{"compound": "Ti2MoCN2", "space_group": "I4mm", "method": "r2SCAN", "ρ_0 × λ (∥ c) [10⁻¹⁶ Ω m²]": 36.16}
{"compound": "alpha-Zr2N2S", "system": "-1.5% biaxial strain in the (0001) plane", "method": "PBEsol", "elastic stiffness coefficient c33 [GPa]": 273.8, "elastic stiffness coefficient c44 [GPa]": 102.3, "energy difference ΔE with respect to the unstrained lattice [meV atom⁻¹]": 7.471, "average in-plane stress (tensile positive) [GPa]": -5.691, "polycrystalline Poisson's ratio ν (Hill average)": 0.298, "polycrystalline P-wave velocity [km/s]": 7.230}
{"compound": "WC-type NbN", "space_group": "P-6m2", "method": "PBEsol", "remark": "doubtful", "bulk resistivity at room temperature [μΩ-cm]": 30.4, "expt.": "NbN (cubic, Fm-3m): resistivity = 58 μΩ cm"}
{"compound": "half-Heusler lithium zinc arsenide", "space_group": "F-43m, No. 216", "system": "-1% biaxial strain in the (001) plane", "method": "PBEsol", "energy difference ΔE with respect to the unstrained lattice [meV atom⁻¹]": 1.405, "average in-plane stress (tensile positive) [GPa]": -1.269}
{"compound": "SnGe4Si", "space_group": "I-4m2", "method": "PET-OMAD-S (machine-learned potential)", "G_Hill [GPa]": 32.13, "E_Hill [GPa]": 82.03, "elastic stiffness coefficient c11 [GPa]": 109.5, "elastic stiffness coefficient c12 [GPa]": 27.80, "elastic stiffness coefficient c13 [GPa]": 45.64, "elastic stiffness coefficient c33 [GPa]": 92.91}
{"compound": "TiCu", "space_group": "P4/mmm, No. 123", "system": "on the lattice of TiGa", "method": "PBEsol", "average nearest-neighbor distance [angstrom]": 2.771, "average of the 12 shortest interatomic distances from the Cu site [angstrom]": 2.774}
{"compound": "Ti2InC MAX phase", "system": "at 2.5 GPa", "method": "PET-OMAD-S (machine-learned potential)", "volume [Å³ per atom]": 14.4}
{"compound": "B2 MgPd", "method": "PET-OMAD-S (machine-learned potential)", "volume [Å³ per atom]": 15.5, "expt.": "volume = 15.78 Å³/atom (diffraction)"}